Computed values

| formula | symmetry | case | theory | CBM depth below vacuum [eV] | measured |
|---|---|---|---|---|---|
| SrScAgTe3 | P21/m | (010) face, slab thickness = 8.5 Å | DFT (r2SCAN) | 3.52 | - |
| BaScIrO6 | P312 | (11-20) face, slab thickness = 5.3 Å | DFT (PBEsol) | 5.23 | - |
| zinc tungsten oxide (ZnWO4) | - | (001) slab, ~8 Å slab cut parallel to {101} of the tetragonal parent structure, with Se occupying the outermost O sites | DFT (PBEsol) | 5.69 | - |
| HgSnS | P21/m | (010) face, slab thickness = 11.9 Å | hybrid DFT (HSE06) | 3.99 | - |
| common salt (NaCl) | - | (001) face, slab thickness = 8.4 Å | HSE06@PBE | 1.37 | NaCl (Fm-3m): electron affinity = 0.8 eV (published photoelectric threshold minus luminescence-excitation gap) |
| Pb2STe | R3m | (11-20) surface, 12.8 Å film | HISS | 3.38 | - |
| Li4BaAs2 | R-3m | (10-11) surface, 11.4 Å film | DFT (PBEsol) | 2.08 | - |
| Sr2CuGe2O7 | P-421m | (100) face, slab thickness = 4.1 Å | SOGGA | 4.00 | - |
| RaAg2SnS4 | I222 | (010) face, slab thickness = 3.6 Å | SCAN+rVV10 | 3.67 | - |
| dicalcium manganate (Ca2MnO4) | - | (010) slab, thickness: approx. 14 Å, indexing: ordered cell, substitution: Mg for outermost Ca | DFT (r2SCAN) | 4.77 | - |
| RbBeF3 | P212121 | (001) surface, 6.3 Å film | r²SCAN+D3(BJ) | 0.37 | - |
| CsIF | I4/mmm | (110) face, slab thickness = 6.2 Å | HSE12 | 2.36 | - |
| CsCrSe2 | R-3m | (11-20) face, slab thickness = 9.6 Å | hybrid DFT (HSE06) | 2.60 | - |
| Hf2CN4 | P-3m1 | (11-20) face, slab thickness = 3.5 Å | optB88-vdW | 3.51 | - |
| Cu2CdSiS4 | I-42m | (100) face, slab thickness = 5.4 Å | HISS | 4.44 | - |
| NaHgSe | C2/m | (010) surface, 5.4 Å film | hybrid DFT (HSE06) | 2.52 | - |
| MgCdSSe | Cm | (010) surface, 6.3 Å film | DFT (PBEsol) | 3.69 | - |
| SrBeAsH | P3m1 | (11-20) surface, 9.9 Å film | r²SCAN+D3(BJ) | 2.71 | - |
| Rb5Cl4I | C2/m | (100) surface, 20.5 Å film | hybrid DFT (HSE06) | 0.90 | - |
| ScTaCo2Bi2 | Pmn21 | (100) face, slab thickness = 6.4 Å | HLE16 | 4.37 | - |
| AlB3N4 | R3m | (11-20) face, slab thickness = 6.7 Å | r²SCAN+D4 | 3.02 | - |
| Zn2GeTe4 | I-42m | (101) face, slab thickness = 5.3 Å | DFT (r2SCAN) | 3.93 | - |
| diamond cubic elemental tin | - | (311) face, d_slab = 9.9 Å, hydrogen termination | PBEsol+D3(BJ) | 4.14 | - |
| LaBiO4 | C2/c | (001) surface, 4.1 Å film | r²SCAN+D3(BJ)-ATM | 4.45 | - |